Calculated properties

formula	symmetry	system	theory	remark	result	lab value
ordered BaSn0.5Ge0.5	#38	(001) plane strained biaxially by +1.5%	r2SCAN	-	average volume per atom 37.3 Å3/atom	-
magnesium zinc mercury sulfide Mg3Zn2HgS6	#156	-	HSE06	-	average volume per atom 22.3 Å3/atom	-
lithium yttrium sulfide LiYS2	#141	(001) plane strained biaxially by +0.8%	PBEsol	without LO-TO splitting	highest Γ-point phonon frequency 278 cm⁻¹	-
intermetallic MgAgPdAu	#47	-	PBEsol	without LO-TO splitting	highest Γ-point phonon frequency 251 cm⁻¹	-
AlB2PAs2	Imm2	+1.2% uniaxial strain along [010]	mBJ	-	theoretical smallest direct gap 2.020 eV	-
BaMgAl	I4/mmm	+1% uniaxial strain along [110]	PET-OMAD-S (machine-learned potential)	-	average volume per atom 31.0 Å3/atom	-
zirconium molybdenum silicide ZrMo2Si6	#21	-	MS1	-	average volume per atom 14.3 Å3/atom	-
niobium ruthenium silicide NbRuSi	#187	-	PBEsol	-	average volume per atom 14.6 Å3/atom	-
Sn2Se2S	#6	-	optPBE-vdW	-	electronic DOS in a window of about ±0.4 eV centered on the Fermi energy 0.471 states/eV per atom; Sn2Se3–Sn2S3 mixing energy (R-3m endmembers as reference) 3.895 meV per atom	-
zirconium titanium nitride Zr3TiN	#221	-	r2SCAN+D3(BJ)	-	electronic DOS in a window of about ±0.2 eV centered on the Fermi energy 0.965 states/eV per atom; direction-averaged Drude plasma frequency 4.107 eV; directionally averaged resistivity–mean free path product 10.14 10⁻¹⁶ Ω m²	-
intermetallic Ca3ZnAl3Sn2	#189	-	r2SCAN	-	electronic DOS in a window of about ±0.2 eV centered on the Fermi energy 0.329 states/eV per atom	-
GeS2	#92	-	r2SCAN	-	calculated density 3.159 g/cc; mean nearest-neighbour (NN) spacing 2.209 angstrom; unit-cell parameter a 5.914 angstrom; c 8.220 angstrom; avg. distance from S to its 2 NNs 2.231 angstrom	GeS2 (phase not stated): density 3.01 g/cm³
MgHg4STe4	#44	-	LDA	doubtful: it includes the strain energy of another functional's geometry	ΔE_f -0.32 eV per atom	-
cadmium mercury oxide Cd5HgO6	#12	-	HSE06	-	ΔE_f -0.88 eV per atom	-
zinc molybdenum oxide ZnMoO4	#15	-	PBEsol	-	hole effective mass (harmonic mean over directions) 1.741 m0	-
intermetallic Nb2PtAl3	#65	-	HISS	-	average volume per atom 15.7 Å3/atom	-
molybdenum niobium nitride MoNb2N3	#194	-	LDA	-	electronic DOS in a window of about ±0.4 eV centered on the Fermi energy 0.358 states/eV per atom	-
sodium cadmium tin sulfide Na2CdSnS4	#82	+1.12% [110]/[001] shear strain	HISS	-	theoretical band gap 3.50 eV	-
skutterudite CoSb3	-	under 1 GPa	PET-MAD-S 1.6 (machine-learned potential)	-	lattice thermal conductivity (κ_xx + κ_yy + κ_zz)/3 at 300 K 12.21 W m-1 K-1; Tr(κ_L)/3 at 300 K with zero isotopic mass variance 12.34 W m-1 K-1	CoSb3 (skutterudite, Im-3) at ambient pressure: thermal conductivity 5 W/(m K) (300 K)
hafnium titanium nitride Hf2TiN2	#166	same cell size and shape as Hf2ZrN2	optB86b-vdW	-	electronic DOS in a window of about ±0.2 eV centered on the Fermi energy 0.530 states/eV per atom	-
lanthanum molybdenum nitride LaMoN3	#63	-	PBEsol	-	ΔE_f -0.94 eV per atom	-
3R-MoS2	-	(0001) plane strained biaxially by -0.8%	CHGNet 0.3.0+D3(BJ) (machine-learned potential)	-	average volume per atom 17.3 Å3/atom	unstrained MoS2 (R3m): volume 17.61 Å³/atom (diffraction)
cesium potassium mercury oxide CsKHgO2	#107	-	PBEsol	-	Debye characteristic temperature from elastic data 152.4 K	-
Mo8CrW	P-1	-	PET-OMat-S (machine-learned potential)	-	compression modulus 247 GPa	-
indium gallium aluminum arsenide InGa3AlAs5	#44	-	HSE06	-	theoretical smallest direct gap 1.245 eV	-
strontium lead oxide SrPb3O4	#107	-	r2SCAN+rVV10	doubtful	c 9.022 angstrom	-
barium strontium lead telluride Ba2SrPbTe4	#10	-	r2SCAN	-	lowest Γ-point phonon frequency excluding acoustic modes (imaginary reported as negative) 32.17 cm⁻¹; average ε_∞ 6.856; mean long-wavelength refractive index 2.619	-
intermetallic IrPdMg2	#225	-	r2SCAN+rVV10	-	electronic DOS in a window of about ±0.2 eV centered on the Fermi energy 0.327 states/eV per atom; mean magnitude of the group velocity on the Fermi surface 8.124 10⁵ m/s	-
intermetallic V3Ir	#225	-	LAK	-	average volume per atom 13.7 Å3/atom	V3Ir (Pm-3n): volume 13.70 Å³/atom (diffraction)
magnesium yttrium carbide MgY3C	#221	-	SCAN	-	electronic DOS in a window of about ±0.2 eV centered on the Fermi energy 1.244 states/eV per atom	-
Sn2Si2CGe3	#25	-	PBEsol	-	lowest Γ-point phonon frequency excluding acoustic modes (imaginary reported as negative) 46.64 cm⁻¹	-
intermetallic PtCu2	#139	-	LDA	-	electronic DOS in a window of about ±0.2 eV centered on the Fermi energy 0.353 states/eV per atom; mean magnitude of the group velocity on the Fermi surface 8.182 10⁵ m/s	-